First-principles data

crystal & symmetry & system & functional & mean atomic volume [Å³/atom] & expt. \\
\hline
Cu$_2$ScAlO$_4$ & P-3m1, #164 & (1,1) superlattice & rigid-ion Morse (force field) & 11.3 & - \\
antiperovskite ZnCCo$_3$ & - & - & GGA-PBE & 10.4 & - \\
ordered Cs$_{0.5}$Rb$_{0.5}$Br & P4/mmm, #123 & (3,3) superlattice & GGA-PBE & 39.6 & - \\
HfZnCd & Pma2, #28 & (2,2) superlattice & PET-OMat-S (machine-learned potential) & 18.9 & - \\
Al$_2$SbBi & P-4m2, #115 & - & GGA-PBEsol & 30.6 & - \\
Al$_2$B$_2$N$_2$AsP & P3m1, #156 & (3,3) superlattice & GGA-PBEsol & 11.9 & - \\
LiLaCdAs$_2$ & Pmmm, #47 & - & GGA-PBEsol & 21.1 & - \\
ordered RhSi$_{0.5}$Ge$_{0.5}$ & P2$_1$/c, #14 & (2,2) superlattice & r²SCAN & 14.4 & - \\
FeCoSb$_2$PS & Pm, #6 & (1,1) superlattice & DFT-LDA & 16.0 & - \\
TaNb$_2$C$_3$ & Cm, #8 & - & MACE-MPA-0 (machine-learned potential) & 11.8 & - \\
wurtzite GaAs & P63mc & - & MACE-MPA-0+D3(BJ) (machine-learned potential) & 22.9 & GaAs (F-43m): volume = 22.59 Å³/atom (diffraction) \\
LaYBr$_3$Cl$_3$ & P-6, #174 & (1,1) superlattice & GGA-PBEsol & 26.3 & - \\